LaYTa₂O₈ (C2) / HSE06@PBE / theoretical minimum direct band gap: 6.131 eV
Y₃Sc₄GaN₈ (Pmmm), [100] axis strained uniaxially by +2% / HSE06+D3(BJ)-ATM / theoretical minimum direct band gap: 1.115 eV
PbCl2-type barium bromide, pressure: 2 GPa / HSE06@PBE / theoretical minimum direct band gap: 5.162 eV
GeSnSi₄N₈ (P1), uniaxial strain ∥ [100]: +2.4%, transverse dimensions constant / GGA-PBEsol / theoretical minimum direct band gap: 2.704 eV
Na₃MgYSe₄ (P4̄3m) / r²SCAN / theoretical minimum direct band gap: 2.991 eV
germanium diselenide (GeSe₂), two-dimensional crystal / PBE+SOC / theoretical minimum direct band gap: 0.823 eV
Sr2SnTiO6 (I4/m), -0.5% biaxial strain in the (100) plane / GLLB-SC / theoretical minimum direct band gap: 5.396 eV
ordered Hf₀.₂₅Ti₀.₇₅O₂ (Immm), +1.2% isotropic strain within the (001) plane / GFN1-xTB (tight binding) / theoretical minimum direct band gap: 1.488 eV
calomel (mercury(I) chloride), in the HgBr lattice / HSE06@PBE / theoretical minimum direct band gap: 3.842 eV
Cu4In3GaO8 (P2/m), +2% uniaxial strain along [100] / HSE06 / theoretical minimum direct band gap: 1.919 eV
rock-salt SrS (Fm-3m) / HSE03 / theoretical minimum direct band gap: 3.754 eV [expt.: smallest direct gap = 4.83 eV (NaCl type, single crystal, 2 K, direct gap at X point)]
ordered Hf₀.₇₅Zr₀.₂₅O₂ (P4̄2m), -1.5% isotropic strain within the (001) plane / HSE06@PBE / theoretical minimum direct band gap: 6.562 eV
Tl₄Ga₄SSe₇ (Pm), +1% isotropic strain within the (001) plane / HSE03 / theoretical minimum direct band gap: 0.209 eV
KCu3O2 (R-3m), on the lattice of AgCu3O2 / GGA-PBEsol / theoretical minimum direct band gap: 2.095 eV
aluminum nitride (AlN) (F4̄3m) / HSE06@PBE / theoretical minimum direct band gap: 5.509 eV [expt.: AlN (F-43m): smallest direct gap = 5.93 eV (film, spectroscopic ellipsometry)]
indium monosulfide (InS) (P6₃/mmc) / GW (G0W0@PBE) / theoretical minimum direct band gap: 1.479 eV [expt.: InS (β, orthorhombic): smallest direct gap = 2.58 eV]
TlI-type tin(II) sulfide / HSE06@PBE / theoretical minimum direct band gap: 1.102 eV [expt.: SnS (orthorhombic puckered-layer (Pmcn), Pnma): smallest direct gap = 1.28 eV (300 K, polarized reflection/transmission)]
ordered In₀.₅Ga₀.₅Se (R3m), [11̄00] axis strained uniaxially by +3% / LDA (remark: doubtful: the gap is so narrow that the bands may be crossed or inverted) / theoretical minimum direct band gap: 0.087 eV
SnSi₅C₆ (R3), +0.8% isotropic strain within the (0001) plane / HSE06@PBE / theoretical minimum direct band gap: 3.674 eV
lanthanum niobate (LaNbO₄) (P4̄m2), in the YNbO₄ lattice / rSCAN / theoretical minimum direct band gap: 1.614 eV [expt.: unstrained LaNbO4 (monoclinic fergusonite, C2/c): band gap = 4.35 eV (powder, UV-vis diffuse reflectance)]
trigonal Te (P3121), +3% uniaxial strain along [1-100], other dimensions held / PBE+D3(BJ) (remark: doubtful: the gap is so narrow that the bands may be crossed or inverted) / theoretical minimum direct band gap: 0.045 eV [expt.: unstrained Te (P3121): band gap = 0.33 eV (0 K)]
TaNbO₅ (P2/m) / PBE0@PBE / theoretical minimum direct band gap: 4.528 eV
ordered Sn₀.₅Ge₀.₁Si₀.₄ (Imm2), -3% isotropic strain within the (001) plane / WC (remark: doubtful: the gap is so narrow that the bands may be crossed or inverted) / theoretical minimum direct band gap: 0.667 eV
InGaAl₂N₄ (Pm) / HSE06@PBE / theoretical minimum direct band gap: 2.854 eV